According to HSE06, a neutral Cd antisite on the Ca site in trigonal CaH₂CdO₂Cl₂ (space group P3m1, no. 156) (32 atoms per supercell) has a theoretical largest energy gap near the Fermi level of 4.519 eV and a theoretical electronic gap between occupied and empty levels of 4.519 eV.

At the HSE06 level, a neutral Si vacancy in Sr2SiS4 (space group Ama2) (28-atom cell) shows a theoretical largest energy gap near the Fermi level of 2.631 eV and a theoretical electronic gap between occupied and empty levels of 2.631 eV. When undoped Sr2SiS4 (monoclinic P21/m) is measured, the band gap is 4.35 eV (powder, diffuse reflectance).

According to HSE06, neutral Ne in an interstitial position in trigonal RbGaSbH (space group P3m1, no. 156) (36 atoms per supercell) has a theoretical largest energy gap near the Fermi level of 1.384 eV and a theoretical electronic gap between occupied and empty levels of 1.384 eV.

According to HSE06, the neutral Al vacancy in orthorhombic Cu₂InAlO₄ (space group Pmma, no. 51) (32 atoms per supercell) has a theoretical largest energy gap near the Fermi level of 0.491 eV, a theoretical electronic gap between occupied and empty levels of 0.000 eV, a net spin magnetic moment per cell of 3 μ_B and a largest atomic spin magnetic moment of 0.305 μ_B.

At the r²SCANh level, the neutral In vacancy (next to 3 N and 1 P) in trigonal In₂Al₂NP₃ (space group P3m1, no. 156) (32 atoms per supercell) (remark: doubtful: the moment doesn't fit the electron count, so bands are partly filled on this k-mesh) shows a theoretical largest energy gap near the Fermi level of 0.890 eV, a theoretical electronic gap between occupied and empty levels of 0.000 eV, a net spin magnetic moment per cell of 2 μ_B and a largest atomic spin magnetic moment of 0.499 μ_B.

According to HSE06, neutral O in an interstitial position in cubic perovskite caesium manganese chloride (30 atoms per supercell) has a theoretical largest energy gap near the Fermi level of 4.427 eV, a theoretical electronic gap between occupied and empty levels of 4.427 eV, a net spin magnetic moment per cell of 0.000 μ_B and a largest atomic spin magnetic moment of 4.587 μ_B.

According to HSE06, a neutral V-on-Fe antisite in wolframite-type FeVO4 (space group P2/c) (24-atom cell) (remark: not the ground state; doubtful) has a theoretical largest energy gap near the Fermi level of 1.137 eV, a theoretical electronic gap between occupied and empty levels of 1.137 eV, a net spin magnetic moment per cell of 15 μ_B and a largest atomic spin magnetic moment of 4.192 μ_B. When undoped FeVO4 (phase I, P-1) is measured, the band gap is 2.1 eV.

According to PBEsol, S substituting for Se (next to 3 Mg and 3 Pb) in MgPbSe2 (space group C2/m) (1 in 16) (remark: doubtful: it relaxed to a cell whose proportions differ from the given one's by over 8%) has a theoretical largest energy gap near the Fermi level of 0.603 eV and a theoretical electronic gap between occupied and empty levels of 0.603 eV.

At the TASK level, orthorhombic AlBP₂ (space group Pmn2₁, no. 31) shows a theoretical largest energy gap near the Fermi level of 1.212 eV and a theoretical electronic gap between occupied and empty levels of 1.212 eV.

According to HSE06, a substitutional Sb impurity at the P site (next to 1 Al, 2 Ga and 1 In) in tetragonal InGa₄Al₃P₈ (space group P4̄2m, no. 111) (1 out of 16) has a theoretical largest energy gap near the Fermi level of 1.840 eV and a theoretical electronic gap between occupied and empty levels of 1.840 eV.

According to HSE06, rhombohedral Cs₂Cu₃SnF₁₂ (space group R3̄m, no. 166) (remark: not the ground state) has a theoretical largest energy gap near the Fermi level of 4.259 eV, a theoretical electronic gap between occupied and empty levels of 4.259 eV and a largest atomic spin magnetic moment of 0.845 μ_B. Measurements on Cs2Cu3SnF12 (monoclinic low-temperature phase, P21/c) find an ordered moment of 0.52 μB (for Cu, 10 K, neutron powder diffraction).

According to HSE12s, monoclinic MgCd₄Se₂Te₃ (space group Cm, no. 8) has a theoretical largest energy gap near the Fermi level of 1.248 eV and a theoretical electronic gap between occupied and empty levels of 1.248 eV.

According to DD-RSH-CAM, LuAG (lutetium aluminium garnet) has a theoretical largest energy gap near the Fermi level of 8.451 eV and a theoretical electronic gap between occupied and empty levels of 8.451 eV. When it is measured, the band gap is 7.0 eV (garnet).

According to PBEsol, triclinic H₂CuSeO₅ (space group P1̄, no. 2) has a theoretical largest energy gap near the Fermi level of 1.215 eV and a theoretical electronic gap between occupied and empty levels of 0.453 eV.

At the HSE06 level, a substitutional Pb impurity at the Tl site in orthorhombic NaTlO (space group Pmmn, no. 59) (1 out of 8) shows a theoretical largest energy gap near the Fermi level of 0.925 eV, a theoretical electronic gap between occupied and empty levels of 0.000 eV, a net spin magnetic moment per cell of 1 μ_B and a largest atomic spin magnetic moment of 0.057 μ_B.

At the HSE06 level, monoclinic Cs₂AgNbSe₄ (space group C2/c, no. 15) shows a theoretical largest energy gap near the Fermi level of 2.713 eV and a theoretical electronic gap between occupied and empty levels of 2.713 eV.